Computed values

YbCl₂ (ytterbium(II) chloride) in Pnnm, orthorhombic | r2SCAN+rVV10 | volume 27.0 Å³ per atom [experiment: YbCl2 (Pbca): volume 25.61 Å³/atom (diffraction)]
lithium strontium bismuth telluride LiSrBiTe in P4/nmm, tetragonal | r2SCAN+rVV10 | volume 29.4 Å³ per atom
Li₂Ca₂(CO₃)₃ in R3, rhombohedral | PBEsol | volume 11.2 Å³ per atom
SrGa₇ intermetallic in P4/mmm, tetragonal | r2SCAN | volume 21.3 Å³ per atom
A15 Ti₃Ir | r2SCAN | volume 15.8 Å³ per atom [experiment: volume 15.71 Å³/atom (diffraction)]
LiBa2AgH6 in P4/mmm | r2SCAN | volume 13.4 Å³ per atom
cesium tin antimonide Cs₄Sn₇Sb₁₂ in P4̄3n, cubic | r2SCAN+rVV10 | volume 34.3 Å³ per atom
BaHgSbP in P4/nmm | r2SCAN+rVV10 | volume 28.1 Å³ per atom
BaHSI in R3m, rhombohedral | r2SCAN+rVV10 | volume 33.3 Å³ per atom
LaAu₅ intermetallic in P6/mmm, hexagonal | r2SCAN | volume 21.1 Å³ per atom
Ba₄PtGa₂ intermetallic in P3̄m1, trigonal | r2SCAN | volume 42.4 Å³ per atom
TiH₂Se₃ in P2₁, monoclinic | r2SCAN+D4 | volume 21.8 Å³ per atom
lithium strontium copper nitride Li₃SrCuN₂ in Imma, orthorhombic | r2SCAN | volume 13.7 Å³ per atom
GeAs (germanium arsenide) in P2/m, monoclinic | optB86b-vdW | volume 25.3 Å³ per atom
magnesium titanium nitride MgTiN₂ in R3̄m, rhombohedral | r2SCAN | volume 9.8 Å³ per atom
CsKCl₂F₂ in P4/mmm, tetragonal | r2SCAN | volume 25.9 Å³ per atom